At the r2SCAN level, CsCl-type YRh shows a formation energy per atom of -0.89 eV atom⁻¹. Experiment gives it a formation enthalpy of -152 kJ/mol.